Simulation summary

With PET-MAD-S 1.6+D3(BJ) (machine-learned potential), we obtain for Sr2TeCl2 in Ibam a lowest zone-center optical phonon frequency (negative if imaginary) of -50.95 cm^-1.

With PBEsol, we obtain for AlGaN2 in P3m1 a lowest zone-center optical phonon frequency (negative if imaginary) of 181.3 cm^-1, a relative permittivity ε$_r$ (electronic contribution, averaged over directions) of 5.127, a n$_∞$ (orientational average) of 2.264 and a birefringence (n$_e$ − n$_o$) of 0.037. In experiments on Al0.5Ga0.5N (alloy, P63mc), the electronic permittivity is 4.4 (film, in the basal plane, infrared ellipsometry).

Calculations on cubic AlIr$_3$ in Pm$\bar{3}$m (on the lattice of Ir3In) with AM05 yield a lowest zone-center optical phonon frequency (negative if imaginary) of 72.25 cm^-1.

Calculations on GeSi11 in Pmm2 (+3% uniaxial strain along [010], other dimensions held) with MACE-MPA-0 (machine-learned potential) yield a lowest zone-center optical phonon frequency (negative if imaginary) of 92.22 cm^-1.

Calculations on Ga4P3As in P-4m2 with r²SCAN yield a lowest zone-center optical phonon frequency (negative if imaginary) of 91.40 cm^-1.

Calculations on monoclinic TiZrO$_4$ in C2/m (+1.5% biaxial strain in the (010) plane) with r²SCAN yield a lowest zone-center optical phonon frequency (negative if imaginary) of 107.6 cm^-1.

Calculations on RbLuSe2 in R-3m with SevenNet-0+D3(BJ) (machine-learned potential) yield a lowest zone-center optical phonon frequency (negative if imaginary) of 65.68 cm^-1.

Calculations on hexagonal close-packed Tc (+2.4% uniaxial strain along [1-100]) with PBEsol yield a lowest zone-center optical phonon frequency (negative if imaginary) of 80.11 cm^-1.

Calculations on 2H-WS2 in P63/mmc with SevenNet-l3i5+D3(BJ) (machine-learned potential) yield a lowest zone-center optical phonon frequency (negative if imaginary) of 20.18 cm^-1.

With PBE, we obtain for trigonal ZnMgO$_2$ in P3m1 (+2% biaxial strain in the (0001) plane, other dimensions held) a lowest zone-center optical phonon frequency (negative if imaginary) of 133.8 cm^-1 and a relative permittivity ε$_r$ (electronic contribution, averaged over directions) of 3.847.

With PBE, we obtain for a free-standing 2D crystal of TlBr (+3.2% biaxial strain in its plane) a lowest zone-center optical phonon frequency (negative if imaginary) of 19.85 cm^-1.

Calculations on graphite (C) in P6$_3$/mmc (+1% biaxial strain in the (0001) plane, other dimensions held) with r2SCAN+rVV10 yield a lowest zone-center optical phonon frequency (negative if imaginary) of 46.96 cm^-1.

Calculations on SrGeN2 in P4/nmm with PBE yield a lowest zone-center optical phonon frequency (negative if imaginary) of 106.7 cm^-1.

Calculations on TiNiAl2 in I4/mmm (+3% uniaxial strain along [001]) with MACE-MPA-0 (machine-learned potential) yield a lowest zone-center optical phonon frequency (negative if imaginary) of 144.3 cm^-1.

Calculations on trigonal PdCo$_2$ in P$\bar{3}$m1 (-3% biaxial strain in the (0001) plane) with PBEsol yield a lowest zone-center optical phonon frequency (negative if imaginary) of 96.88 cm^-1.

Calculations on rhombohedral NbAu$_3$Se$_3$S in R3m with PBE yield a lowest zone-center optical phonon frequency (negative if imaginary) of 29.65 cm^-1.

Calculations on monoclinic SnHfZr$_2$Te$_8$ in P2/m with MACE-MPA-0 (machine-learned potential) yield a lowest zone-center optical phonon frequency (negative if imaginary) of 25.92 cm^-1.

With rVV10, we obtain for orthorhombic MoWTe$_4$ in Pmma a lowest zone-center optical phonon frequency (negative if imaginary) of 21.75 cm^-1.

Calculations on ordered Cu3Ta0.5Nb0.5Se4 in P-42m with PET-OMAD-S (machine-learned potential) yield a lowest zone-center optical phonon frequency (negative if imaginary) of 36.13 cm^-1.

Calculations on tetragonal BaTiO3 in P4mm (+0.5% biaxial strain in the (001) plane) with PBEsol yield a lowest zone-center optical phonon frequency (negative if imaginary) of -159.3 cm^-1, a relative permittivity ε$_r$ (electronic contribution, averaged over directions) of 6.269, a n$_∞$ (orientational average) of 2.504 and a birefringence (n$_e$ − n$_o$) of -0.141. Experiment gives unstrained BaTiO3 (P4mm) an electronic permittivity of 5.8 (from n squared), a refractive index of 2.4 (average) and a size of the birefringence of 0.064 (single crystal, at 600 nm).

Calculations on thortveitite-type Mg$_2$As$_2$O$_7$ in C2/m with PBE yield a lowest zone-center optical phonon frequency (negative if imaginary) of -102.8 cm^-1.

Calculations on wurtzite GaN (-1% biaxial strain in the (0001) plane) with GFN1-xTB (tight binding) yield a lowest zone-center optical phonon frequency (negative if imaginary) of 97.66 cm^-1.

Calculations on cubic GaAl$_3$P$_4$ in P$\bar{4}$3m (-0.75% uniaxial strain along [001]) with PBEsol yield a lowest zone-center optical phonon frequency (negative if imaginary) of 112.2 cm^-1, a relative permittivity ε$_r$ (electronic contribution, averaged over directions) of 8.884 and a n$_∞$ (orientational average) of 2.981.

Calculations on LaAl2Ge2 in P-3m1 (+1.5% biaxial strain in the (0001) plane) with PBE yield a lowest zone-center optical phonon frequency (negative if imaginary) of 92.21 cm^-1.